formula, symmetry, system, theory, remark, result, lab value
Sb2S3, P21/m, "2D sheet, 1 layer", DFT (LDA), -, E_vac − E_CBM 4.18 eV, -
coesite (SiO2), -, -, DFT-PBEsol, -, mean atomic volume 11.6 Å3/atom, volume = 11.39 Å³/atom (diffraction)
MgTa4Rh5, P4/mmm, -, DFT-r2SCAN, -, lattice parameter a 2.907 angstrom; unit-cell edge length c 18.34 angstrom, -
SnGe3Si, Cm, "Ga_Ge center (site 4 of 6), 1 in 18", r2SCAN+rVV10, doubtful, substitution energy E_sub 0.00 eV, -
WPt9In2, P4/mmm, -, r2SCAN-L, -, D(E) averaged from about 0.4 eV below to about 0.4 eV above EF 0.517 states/eV per atom, -
CaScS2, R-3m, -, DFT (LDA), -, D(E) averaged from about 0.4 eV below to about 0.4 eV above EF 0.421 states/eV per atom, -
SrPd2InSi, P4/nmm, -, DFT-r2SCAN, -, D(E) averaged from about 0.4 eV below to about 0.4 eV above EF 0.508 states/eV per atom, -
Y4Pd3Ge, Pmm2, "neutral V_Y center (next to 4 Ge and 3 Pd), 32-atom cell", DFT-HSE06, -, D(E) averaged from about 0.4 eV below to about 0.4 eV above EF 0.537 states/eV per atom, -
Mg3Hf2TiN6, -, "(100)-oriented film, about 13 Å thick (on the ordered crystal's own axes), with Mn for the outermost Mg", DFT-HSE06, doubtful, work function φ 3.42 eV, -
Mg5Hf3, P4/mmm, "(110) surface, 8.8 Å film", MS0, doubtful: it includes the strain energy of another functional's geometry, surface energy 1.21 J/m², -
CdI2-type ZrTe2, -, "Na_Zr center, 1 in 9", HSE06+D3(BJ), -, substitution energy E_sub 3.27 eV, -
TiIrCoAl, P4mm, -, DFT-HSE06, -, computed bandgap 0.00 eV, -
ZrNi5As, P4/mmm, "neutral Ni_Zr center, 28-atom cell", DFT-r2SCAN, -, average nearest-neighbor outward relaxation at the defect site -0.085 angstrom; largest host-atom relaxation distance 0.095 angstrom, -
Y5PtS4, I4/mmm, -, DFT-PBEsol, -, D(E) averaged from about 0.2 eV below to about 0.2 eV above EF 0.523 states/eV per atom; Hill-averaged shear modulus GH 45.88 GPa; VRH-averaged elastic modulus E 118.8 GPa; C11 154.3 GPa; C12 102.6 GPa; C13 41.33 GPa, -
CuHfNS, R-3m, "P_S center, 1 in 8", DFT-HSE06, -, computed largest gap near EF 1.177 eV; computed HOMO-LUMO energy gap ΔEHL 0.000 eV, -
TiMo, Pmmn, "(100) surface, 4.4 Å film", EAM (force field), -, surface energy 1.73 J/m², -
AgAlO2, P63/mmc, "In_Ag center, 12.5% In", DFT-r2SCAN, -, lattice parameter a 2.880 angstrom; unit-cell edge length c 12.41 angstrom; average distance from the impurity site to the 2 nearest atoms 2.249 angstrom; relative variation of the volume per atom 1.320 %, -
InGaAl2N4, C2/m, "(010) surface, 6.0 Å film", DFT-HSE06, -, E_vac − E_VBM 5.11 eV, -
TaWS3Te, Cm, -, SevenNet-l3i5 (machine-learned potential), doubtful: it includes the strain energy of another functional's geometry, formation energy per atom -0.71 eV per atom, -
Mo2P3, P-6m2, "neutral V_Mo center, 35-atom cell", DFT (LDA), -, D(E) averaged from about 0.4 eV below to about 0.4 eV above EF 0.301 states/eV per atom, -
MgAu6, P4/mmm, "Li_Au center (8-fold site), 1 in 24", DFT-PBEsol, -, substitution energy E_sub -0.86 eV, -
Zr4Sb2AsP, P-3m1, "(11-20) surface, 3.8 Å film", vdW-DF-C09, doubtful: it includes the strain energy of another functional's geometry, surface energy 1.51 J/m², -
Pd2Ni6N, Fm-3m, "(111) surface, 12.7 Å film", DFT-r2SCAN, -, D(E) averaged from about 0.2 eV below to about 0.2 eV above EF 1.260 states/eV per atom, -
BaYZn2Ge2, -, "(11-20)-oriented film, about 8 Å thick (on the ordered crystal's own axes), with Hg for the outermost Zn", DFT-PBEsol, -, computed bandgap 0.00 eV, -